First-principles data

InGaAl2N4 (Amm2), neutral In-on-Ga antisite, 32-atom cell; B3LYP; calculated width of the largest electronic gap close to EF: 3.302 eV; calculated highest occupied to lowest unoccupied eigenvalue gap: 3.302 eV
HgZnTe2 (#21); HSE06; calculated width of the largest electronic gap close to EF: 0.972 eV; calculated highest occupied to lowest unoccupied eigenvalue gap: 0.972 eV
AlTiNbO6 (#9), cadmium on the aluminum site (Cd_Al), site fraction 1/4; CAM-B3LYP; calculated width of the largest electronic gap close to EF: 5.957 eV; calculated highest occupied to lowest unoccupied eigenvalue gap: 5.957 eV; total spin moment ms of the cell: 1 μ_B; maximum site-projected spin moment: 0.723 μ_B
CaSO4 (I41/a), Ag substituting for Ca, 1 in 8; HSE06; calculated width of the largest electronic gap close to EF: 5.627 eV; calculated highest occupied to lowest unoccupied eigenvalue gap: 0.465 eV; total spin moment ms of the cell: 1 μ_B; maximum site-projected spin moment: 0.483 μ_B
SrTeO3 (#14), sulfur on the oxygen site (S_O) (site 3 of 3), site fraction 1/24; HSE06; calculated width of the largest electronic gap close to EF: 4.646 eV; calculated highest occupied to lowest unoccupied eigenvalue gap: 4.646 eV
LaVO4 (P21/c), In substituting for V, 25% In; PBEsol (remark: doubtful); calculated width of the largest electronic gap close to EF: 2.412 eV; vs expt.: LaVO4 (P21/c): optical gap = 3.4 eV (roughly, from a Tauc plot that assumes an indirect gap, at room temperature, by diffuse reflectance, on a polycrystal)
rock-salt CaO (Fm-3m), Ir substituting for Ca, 1 in 16; HSE06; calculated width of the largest electronic gap close to EF: 2.723 eV; calculated highest occupied to lowest unoccupied eigenvalue gap: 2.723 eV; total spin moment ms of the cell: 1 μ_B; maximum site-projected spin moment: 0.788 μ_B; vs expt.: undoped CaO (NaCl type, Fm-3m): band gap = 7.0 eV (approximate value)
BaIrPtO6 (#149), neutral platinum self-interstitial (Pt_i), 27-atom simulation cell; OFR2; calculated width of the largest electronic gap close to EF: 0.445 eV; calculated highest occupied to lowest unoccupied eigenvalue gap: 0.056 eV
Y3Sc2In2N7 (#44); HSE06; calculated width of the largest electronic gap close to EF: 1.738 eV; calculated highest occupied to lowest unoccupied eigenvalue gap: 1.738 eV
Y3Sc4InN8 (#115), phosphorus on the nitrogen site (P_N) (site 2 of 4), site fraction 1/16; DD-r2SCANH; calculated width of the largest electronic gap close to EF: 0.943 eV; calculated highest occupied to lowest unoccupied eigenvalue gap: 0.943 eV
La3CuSiSe7 (#173), bromine on the selenium site (Br_Se) (site 2 of 3), site fraction 1/14; HSE06; calculated width of the largest electronic gap close to EF: 2.271 eV; calculated highest occupied to lowest unoccupied eigenvalue gap: 0.000 eV
HgZn2S3 (#25), cadmium on the mercury site (Cd_Hg), doped with 12.5% cadmium; HSE06; calculated width of the largest electronic gap close to EF: 2.000 eV; calculated highest occupied to lowest unoccupied eigenvalue gap: 2.000 eV
Al3As2Sb (#6), neutral arsenic vacancy (V_As) (site 1 of 4), 48-atom simulation cell; DD-RSH-CAM (remark: doubtful); calculated width of the largest electronic gap close to EF: 0.340 eV; calculated highest occupied to lowest unoccupied eigenvalue gap: 0.340 eV; total spin moment ms of the cell: 1 μ_B
NbSe2Cl2 (#2), tungsten on the niobium site (W_Nb), site fraction 1/6; TPSSh; calculated width of the largest electronic gap close to EF: 0.659 eV; calculated highest occupied to lowest unoccupied eigenvalue gap: 0.653 eV; total spin moment ms of the cell: 1 μ_B; maximum site-projected spin moment: 0.204 μ_B
HfZr2Pt4Sb4 (#42); DD-RSH-CAM; calculated width of the largest electronic gap close to EF: 1.102 eV; calculated highest occupied to lowest unoccupied eigenvalue gap: 1.102 eV
Sn3Si5 (#121), germanium on the tin site (Ge_Sn) (site 1 of 2), site fraction 1/15; HSE06; calculated width of the largest electronic gap close to EF: 1.052 eV; calculated highest occupied to lowest unoccupied eigenvalue gap: 1.052 eV